PBE gives hexagonal tungsten mononitride in P6̄m2 a bulk modulus B_0 of 378 GPa. As measured, it has a bulk modulus of 342 GPa (powder, hydrostatic volume compression). PBE gives tetragonal MgSnS₂ in P4/mmm a bulk modulus B_0 of 60 GPa. PBE predicts that cubic RuSi (ruthenium monosilicide) in P2₁3 (at the lattice parameters of CoSi) has a bulk modulus B_0 of 522 GPa. PBE predicts that dhcp copper has a bulk modulus B_0 of 142 GPa. Experiment gives Cu (Fm-3m) a bulk modulus of 140 GPa (cold-drawn). PBEsol gives In2Ga3AlAs6 in P3m1 a bulk modulus B_0 of 62 GPa. MACE-MPA-0 (machine-learned potential) predicts that orthorhombic Al₂ZrO₅ in Cmcm has a bulk modulus B_0 of 153 GPa. PBEsol predicts that 2H-gallium(III) phosphide has a bulk modulus B_0 of 87 GPa. When GaP (zincblende, F-43m) is measured, the bulk modulus is 88.7 GPa. SevenNet-l3i5 (machine-learned potential) gives MnZnOS in P3m1 a bulk modulus B_0 of 76 GPa. r2SCAN gives Cu3Au-type Au₃Li a bulk modulus B_0 of 115 GPa. PET-OMat-S (machine-learned potential) predicts that orthorhombic ordered TiGa₀.₅Al₀.₅ in Pmm2 has a bulk modulus B_0 of 109 GPa. PBE predicts that trigonal Ga₃P₂As in P3m1 (at the lattice parameters of In₃P₂As) has a bulk modulus B_0 of 18 GPa. r2SCAN predicts that Cd2ZnSeTe2 in P3m1 has a bulk modulus B_0 of 47 GPa. PBEsol gives LaYSe3 in P3m1 a bulk modulus B_0 of 56 GPa. r2SCAN predicts that TiTaRu2 in Fm-3m has a bulk modulus B_0 of 251 GPa. PET-OMAD-S (machine-learned potential) predicts that orthorhombic Hg₂GeSe₄ in Aem2 has a bulk modulus B_0 of 33 GPa. EAM (force field) predicts that orthorhombic PtNiAgCu₅ in Pmm2 has a bulk modulus B_0 of 114 GPa.